Calculated properties

Task: estimate the r2SCAN result for PtTe5 (P2/m).
Answer: bulk modulus B 35 GPa

Experimentally, WSeS (P3m1) has an optical gap of 1.89 eV (film, 1 layer, 4 K, reflectance contrast and photoluminescence).
Task: estimate the HSE06+D3 result for tungsten sulfide selenide (WSeS) (P-3m1).
Answer: calculated E_g 1.12 eV

Q: What does r2SCAN give for C_i in SrGe4O9 (P321)?
A: The partial atomic volume of a single added C atom is 12.0 Å3 and the net spin moment change of the simulation cell after inserting one carbon atom is 0.00 μ_B.

Task: estimate the the study of doping limits (r2SCAN+rVV10, against HSE06's band edges) result for ordered GaTe0.5S0.5 (P-6m2).
Answer: p-type doping limit relative to the valence band maximum -0.82 eV

Q: What does r2SCAN give for Co47Ga16Bi (Fmm2)?
A: The crystallographic density D_x is 9.08 g cm⁻³, the formation energy ΔE_cp relative to the most competing phases is 51 meV atom⁻¹, the cohesive energy is 4.26 eV per atom and the electronic density of states at the Fermi level N(E_F) is 0.59 per eV per atom.

Task: estimate the r2SCAN result for Ti3Cd3O (Fd-3m).
Answer: formation energy from the elements -0.69 eV per atom

Q: What does PBEsol give for cubic perovskite BaNbO3 (Pm-3m)?
A: The formation energy from the elements is -2.96 eV per atom.

Task: estimate the r2SCAN+D4 result for Nb2Se (P4/nmm) (ISPIN = 1).
Answer: calculated E_g 0.00 eV

Q: What does r2SCAN+rVV10 give for CsV2Br6 (P-31m)?
A: The volume is 34.6 Å³/atom.

Q: What does r2SCAN give for Li5Sn2 (R-3m)?
A: The elongation of the Wulff shape is 1, the flatness of the crystal's equilibrium form is 1.09, the proportion of the equilibrium particle surface occupied by the dominant facet type is 40 %, the average surface energy γ_avg of the Wulff particle is 0.611 J/m2, the E_form (5 nm NP) is -0.347 eV per atom and the Wadell sphericity of the Wulff polyhedron is 0.93.

Experimentally, ScS (NaCl type, Fm-3m) has a density of 3.66 g/cm³ (298 K).
Q: What does PBEsol give for scandium monosulphide (ScS) (P63/mmc)?
A: The crystallographic density D_x is 3.73 g cm⁻³, the formation energy ΔE_cp relative to the most competing phases is -70 meV atom⁻¹ and the electronic density of states at the Fermi level N(E_F) is 0.38 per eV per atom.

Task: estimate the r2SCAN result for PrHfSbO6 (P312) (remark: 4f moments left out).
Answer: total magnetic moment per atom 0.00 Bohr magnetons per atom

Task: estimate the r2SCAN result for a neutral N vacancy in CdZr6N4 (Cmcm).
Answer: net moment change per monovacancy (ΔM_vac) 0.00 μ_B

Q: What does the study of adsorption in HSE06+D4 (starting from r2SCAN's structures) give for the (010) surface of Cu2ZnSiS4 (Pc)?
A: The energy of adsorption of hydrogen from D4-corrected HSE06 is 1.49 eV.

Task: estimate the HSE06 result for Cd3Ta2O8 (C2/c).
Answer: calculated E_g 4.11 eV

Task: estimate the r2SCAN result for MnRuP (Pnma).
Answer: maximum local magnetic moment 3.76 μ_B, μ_0M_s 0.00 T, absolute value of the spin polarization at E_F 0.00 % and energy change from FM to the most stable non-FM ordering -55 meV per magnetic atom

Task: estimate the r2SCAN result for the (310) Ta5Ru surface (C2/m).
Answer: surface energy per unit area 2.77 J/m2

Task: estimate the RPBE result for the (112) PrNi2Bi2 surface (P4/nmm).
Answer: H adsorption energy (RPBE) -0.212 eV, RPBE-calculated adsorption energy E_ads for CO -1.46 eV and ΔE(*H) − ΔE(*CO) (GGA-RPBE) 1.25 eV

Q: What does PBEsol give for RuGe2 (C2/m)?
A: The shear modulus is 100 GPa and the Young's modulus is 248 GPa.

Q: What does RPBE give for the (100) surface of Zn2SnGeAs4 (I-4) (remark: relaxed again to a volume 9% larger than its try's)?
A: The RPBE-calculated adsorption energy E_ads for CO is -0.33 eV, the RPBE-calculated adsorption energy E_ads for H2O is -0.44 eV and the RPBE adsorption energy difference (CO minus H2O) is 0.10 eV.

Task: estimate the RPA, on RPBE's structures result for the (0001) FePd2 surface (P-3m1).
Answer: RPA adsorption energy of H -0.11 eV

Q: What does the study of a defect (r2SCAN+rVV10, against HSE06's band edges) give for Co_i in Cu2ZnGeTe3S (Cm)?
A: The energy of formation of the defect with the Fermi energy at the gap centre, in the growth limit that favours it is 1.63 eV and the midgap interstitial formation energy E_form relative to the elemental phase is 1.17 eV.

Q: What does r2SCAN give for the (11-21) surface of CeNiIn (P-62m)?
A: The r2SCAN-calculated hydrogen adsorption energy ΔE_H is -0.677 eV, the energy of adsorption of CO (r²SCAN meta-GGA) is -1.74 eV and the E_ads(H) − E_ads(CO) (r²SCAN) is 1.07 eV.

Task: estimate the PBEsol result for Ti2NbC2 (C2/c).
Answer: formation energy from the elements -0.74 eV per atom